| formula | space group | system | functional | remark | result | measured |
|---|---|---|---|---|---|---|
| Al4PAs3 | #38 | - | r²SCAN | - | lattice parameter a 3.981 Å; b-axis length 7.959 Å; c-axis length 11.25 Å | - |
| Si5GeN8 | #82 | substitutional In impurity at the Si site (In_{Si}) (site 2 of 2), 10% In doping | r²SCAN | - | lattice parameter a 6.556 Å; c-axis length 6.690 Å; mean distance between the dopant and its 4 nearest neighbours 2.090 Å; lattice volume change on a per-atom basis 4.552 % | - |
| GaCl2 (gallium dichloride) | #52 | (001) surface, 9.5 Å thick | GGA-PBE | doubtful: it includes the strain energy of another functional's geometry | specific surface energy 0.0 J m⁻² | - |
| fcc palladium | - | - | MACE-MPA-0 (machine-learned potential) | - | mean atomic volume 16 Å3/atom | volume = 14.71 Å³/atom (diffraction) |
| TiVO4 | I-4m2 | (100) surface, 5.7 Å film | CHGNet 0.3.0 (machine-learned potential) | - | specific surface energy 0.4 J m⁻² | - |
| LiCaMg2 | P4/mmm | - | GGA-PBE | - | bulk modulus 25 GPa | - |
| In5Al2N7 | C2 | neutral In vacancy (site 1 of 3), 28-atom cell, from the pure elements | GGA-PBEsol | - | E_f 6.0 eV | - |
| rocksalt tantalum carbide | - | neutral C self-interstitial (C_{i}), 32-atom cell, Ta-rich growth conditions | r²SCAN | - | E_f 7.2 eV | - |
| VO2 (vanadium dioxide) | #62 | (010) surface, 3.8 Å thick | PBE+U | doubtful: it includes the strain energy of another functional's geometry | specific surface energy 0.4 J m⁻² | - |
| GaAl3N4 | #6 | substitutional Sc impurity at the Al site (Sc_{Al}) (site 2 of 3), 16.7% Sc doping | GGA-PBEsol | - | lattice parameter a 5.099 Å; b-axis length 3.182 Å; c-axis length 5.494 Å; mean distance between the dopant and its 4 nearest neighbours 2.036 Å; lattice volume change on a per-atom basis 4.237 % | - |
| In2TeSe | #160 | 2D sheet, 3L | PBE+D3 | doubtful | electron affinity (EA) 3.9 eV | - |
| Zr10AlGaSn6 | #162 | - | rVV10 | - | density of states within about 0.4 eV of the Fermi energy 0.620 states/eV per atom | - |
| VMoNi4 | #12 | - | GGA-PBE | - | mean atomic volume 12 Å3/atom | - |
| Al4N3F3 | #5 | (100) surface, 12.3 Å thick | GGA-PBE | - | average nearest-neighbour interatomic distance 1.866 Å; film thickness measured between the outermost atomic centers 11.60 Å; closest atom–atom distance 1.800 Å | - |
| NiO (nickel oxide) | #166 | substitutional Cl impurity at the O site (Cl_{O}), 1 in every 14 substituted | GGA-PBEsol | - | theoretical energy gap between occupied and unoccupied states 0.000 eV | - |
| HfSn3S6Se2 | - | 2D sheet | HSE | - | theoretical bandgap 1.3 eV | - |
| Ni4SiGeO8 | #216 | - | PBE+U | doubtful | net spin moment 0.6 μ_B/atom | - |
| CSi7 | #38 | neutral Si vacancy defect (Vac_{Si}) (site 5 of 5), calculated in a cell of 32 atoms | r²SCAN | - | density of states within about 0.4 eV of the Fermi energy 0.161 states/eV per atom | - |
| CaCu5-type LaCu5 | - | - | optB86b-vdW | - | E_form -0.2 eV atom⁻¹ | formation enthalpy = -75.7 kJ/mol (298 K) |
| B19 MoPt | - | (001) surface, 19.7 Å thick | PBE+rVV10L | doubtful: it includes the strain energy of another functional's geometry | specific surface energy 2.6 J m⁻² | - |
| VNiSi | #216 | - | GGA-PBEsol | - | density of states within about 0.2 eV of the Fermi energy 1.327 states/eV per atom; Fermi velocity averaged over the Fermi surface 1.432 10⁵ m/s; spin polarization ratio near the Fermi energy 78.41 %; largest local spin magnetic moment μ_spin 0.678 Bohr magnetons; Voigt–Reuss–Hill shear modulus 79.78 GPa; VRH Young's modulus 209.1 GPa | - |
| TiTaAl6 | #123 | substitutional Ga impurity at the Al site (Ga_{Al}) (next to 8 Al and 4 Ta), 1 in every 24 substituted | GGA-PBE | - | lattice parameter a 3.844 Å; c-axis length 8.631 Å; mean distance between the dopant and its 12 nearest neighbours 2.842 Å; lattice volume change on a per-atom basis 0.042 % | - |
| TaGeSi | #153 | (0001) surface, 11.1 Å thick | GGA-PBE | - | electron work function 4.2 eV | - |
| ZrSiC2 | #160 | (11-20) surface, 8.2 Å thick | HSE | - | theoretical bandgap 1.4 eV | - |